First-principles data

Compound	Symmetry	Case	Method	Remark	Result	measured
B1 CrN	-	-	DFT (LDA)	not the ground state; doubtful	compression modulus 331 GPa	bulk modulus = 257 GPa (powder, 300 K, synchrotron X-ray diffraction in a large-volume press)
GaS	-	ultrathin sheet	DFT-PBEsol	-	electron affinity (EA) 3.8 eV	-
YGaO₃	C2/m, no. 12	-	DFT-r2SCAN	-	ρ_calc 5.489 g/cc; average nearest-neighbor distance ⟨dNN⟩ 2.014 Å; unit-cell edge length a 11.41 Å; lattice constant b 3.250 Å; unit cell dimension c 6.949 Å; cell angle beta (conventional cell) 104.0 °	-
Li₃PS₄	I4̄2m, no. 121	-	DFT-PBE	-	unit-cell edge length a 5.582 Å; unit cell dimension c 10.20 Å; ρ_calc 1.882 g/cc; average nearest-neighbor distance ⟨dNN⟩ 2.214 Å; d_min(Li–first shell) 2.411 Å; largest Li–ligand distance in the first coordination shell 2.556 Å	-
NiSi₂	Fm3̄m, no. 225	(001) in-plane biaxial strain of +1.5%	DFT-PBEsol	-	cell volume per atom 13 A^3/atom	unstrained NiSi2 (Fm-3m): volume = 13.17 Å³/atom (diffraction)
NbSnS₃Se	P3m1, no. 156	-	PBE+D3(BJ)	-	cell volume per atom 21 A^3/atom	-
Cu₂TeBr₂	Pmmm, no. 47	-	r2SCAN+D4	-	calculated band-gap energy 0.0 eV	-
NbW₂MoSe₈	P6̄m2, no. 187	-	rVV10	-	DOS near EF (about ±0.4 eV) 0.227 states/eV per atom	-
Pb₈S₇Se	Fmm2, no. 42	-	r2SCAN+rVV10	doubtful: it includes the strain energy of another functional's geometry	formation energy -0.7 eV/atom	-
Li₆NI₃	I4/m, no. 87	-	PBEsol+D3(BJ)	-	conduction-band effective mass 0.38 m_e	-
Bi4Se3Te3	-	sheet	WC	doubtful	valence band maximum below the vacuum level 5.4 eV	-
Ba₂ZrRuO₆	Fm3̄m, no. 225	-	DFT-PBEsol	-	DOS near EF (about ±0.2 eV) 0.253 states/eV per atom; spin polarization P close to the Fermi level -88.20 %; G_Hill 96.97 GPa; E_Hill 246.1 GPa; C11 344.9 GPa; C12 93.64 GPa	-
Sr₃HfF₁₀	Pmmm, no. 47	-	HSE06@PBE	-	calculated minimum direct band gap 7.691 eV	-
Ga₂AlN₃	Imm2, no. 44	uniaxially strained by +2% along [010]	DFT-r2SCAN	-	calculated minimum direct band gap 2.852 eV	Ga2AlN3 (alloy, P63mc): band gap = 4.09 eV (film, photoluminescence peak)
InSbSe2Te	R3m	-	PBE+D3(BJ)	doubtful: the gap is so narrow that the bands may be inverted	conduction-band effective mass 0.20 m_e	-
BaSrTi₂O₆	P4mm, no. 99	-	revPBE	-	hole effective mass (harmonic mean over directions) 1.198 m_e	-
Ga₃AlPAs₃	Cm, no. 8	(010) in-plane biaxial strain of +2.4%	DFT-r2SCAN	-	hole effective mass (harmonic mean over directions) 0.168 m_e; E_strained − E_unstrained 12.72 meV per atom; average in-plane stress (tensile positive) 3.843 GPa	-
PtPdSi₂	P2₁/m, no. 11	(010) in-plane biaxial strain of -2%	DFT-PBE	-	DOS near EF (about ±0.2 eV) 0.212 states/eV per atom	-
YGaN₂	P4/mmm, no. 123	-	MACE-MPA-0 (machine-learned potential)	-	lowest Γ-point phonon frequency excluding acoustic modes (imaginary reported as negative) -250.9 cm⁻¹	-
Pd₂CoNiGe₂	P6̄m2, no. 187	-	DFT-PBEsol	-	DOS near EF (about ±0.2 eV) 0.586 states/eV per atom	-
Te	C2/m, no. 12	-	PW91	-	mean carrier speed at the Fermi energy 5.784 10⁵ m/s	-
PdNiSi₂	P2₁/m, no. 11	(001) in-plane biaxial strain of +1.5%	DFT-PBEsol	-	DOS near EF (about ±0.2 eV) 0.293 states/eV per atom; E_strained − E_unstrained 4.514 meV per atom; average in-plane stress (tensile positive) 3.688 GPa	-
BaSrHf2O6	P4/mmm	-2% biaxial strain in the (001) plane	DFT-PBE	-	average in-plane stress (tensile positive) -8.325 GPa	-
TiVGe₂	Pmm2, no. 25	strained +1.5% in shear between [001] and [010]	DFT-PBEsol	-	DOS near EF (about ±0.2 eV) 0.670 states/eV per atom; mean carrier speed at the Fermi energy 3.903 10⁵ m/s	-
In2AlGaSb3As	Cm	-	r2SCAN+D3(BJ)-ATM	-	conduction-band effective mass 0.04 m_e	-
GaNbC₂	P6₃mc, no. 186	(112̄0) in-plane biaxial strain of +3%	WC	-	E_strained − E_unstrained 18.00 meV per atom; average in-plane stress (tensile positive) 7.229 GPa	-
LiAu₂N	P4/mmm, no. 123	-	MACE-MPA-0 (machine-learned potential)	without LO-TO splitting	maximum zone-center phonon frequency (no LO-TO splitting) 564 cm⁻¹	-
WMoO6	P4mm	-2% biaxial strain in the (001) plane	DFT-PBEsol	-	unit-cell edge length a 5.178 Å; ρ_calc 5.693 g/cc; average nearest-neighbor distance ⟨dNN⟩ 1.788 Å; largest Mo–ligand distance in the first coordination shell 1.863 Å	-
Pt₃CdO₆	Cmmm, no. 65	at the lattice parameters of Pt₃ZnO₆	HSE06@PBE	-	calculated band-gap energy 1.3 eV	-
CuPtSb	F4̄3m, no. 216	-	SevenNet-l3i5 (machine-learned potential)	-	cell volume per atom 19 A^3/atom	-
cubic Laves phase YAl₂	-	-	DFT-r2SCAN	-	calculated band-gap energy 0.0 eV	band gap = 0 eV (a metal, no gap)
C54 TiSi₂	-	(001) in-plane biaxial strain of +2.4%	DFT-PBEsol	-	cell volume per atom 14 A^3/atom	unstrained TiSi2 (Fddd): volume = 14.14 Å³/atom (diffraction)